Formula, Symmetry, Case, Theory, Remark, Result, experiment
CaYZn₂Ga₂, P3̄m1, "+2% biaxial strain in the (0001) plane, other dimensions held", r2SCAN, -, electronic density of states near the Fermi level (within about 0.2 eV) 0.368 states/eV per atom; E_strain 8.219 meV per atom; avg. in-plane stress (+ = tension) 3.141 GPa, -
PtGeO, Pca21, -, MACE-MPA-0 (machine-learned potential), -, lowest zone-center optical phonon frequency (negative if imaginary) 71.58 1/cm, -
C₆H₂B₂Cl₂O₄, P1̄, at 1 GPa, r2SCAN+D3(BJ), -, lattice parameter a 4.249 Å; b-axis lattice constant 6.618 Å; lattice constant c 7.293 Å; ρ_calc 2.014 g/cm^3; average distance from each atom to its closest neighbor 1.346 Å; smallest first-neighbour distance of boron 1.378 Å, "C6H2B2Cl2O4 (P-1): a = 4.411, b = 6.761, c = 7.515 Å (100 K, diffraction, on the paper's own axes)"
ordered MgS₀.₂₅Se₀.₅Te₀.₂₅, Aem2, -, GW (G₀W₀@HSE06), -, strong optical absorption onset E_onset at 10 μm⁻¹ 5.194 eV; spectral reflectance at 589 nm 12.73 %; refractive index at 589 nm 2.110; extinction coefficient at 589 nm 0.000; refractive index at 193 nm 3.237; extinction coefficient at 193 nm 1.356, -
L12 Ni₃Au, -, -, EAM (force field), without LO-TO splitting, ω_max(Γ) 249 1/cm, -
Zr₄NbC₄, I4/m, -, HSE12s, -, elastic modulus C33 351.2 GPa; elastic modulus C44 109.6 GPa; ν (Hill average) 0.243; aggregate compressional wave velocity V_P 7.513 km/s; aggregate shear-wave velocity V_S 4.378 km/s; θ_D from the mean sound velocity 601.7 K, -
ordered Hg₀.₅Zn₀.₅S₀.₅Se₀.₅, Cm, -, N12, doubtful: it includes the strain energy of another functional's geometry, E_form -0.38 eV/atom, -
Sr₂NbIrO₆, Fm3̄m, -, PBEsol, doubtful, hole effective mass m_h* harmonically averaged over directions 1.484 m₀, -
Hg₃Zn₃S₄Se₂, P3m1, +1.5% uniaxial strain along [11-20], Stillinger-Weber (force field), -, volume 23.5 A^3/atom, -
ordered Ba₀.₅Sr₀.₅SbO₃, Cm, -, PBEsol, -, volume 14.7 A^3/atom, -
V₉Nb₂, C2/m, at 6 GPa, PBEsol, -, electronic density of states near the Fermi level (within about 0.4 eV) 1.515 states/eV per atom, -
Au2HgSiSSe3, Cm, -, PBEsol, doubtful, m_e* 0.36 m₀, -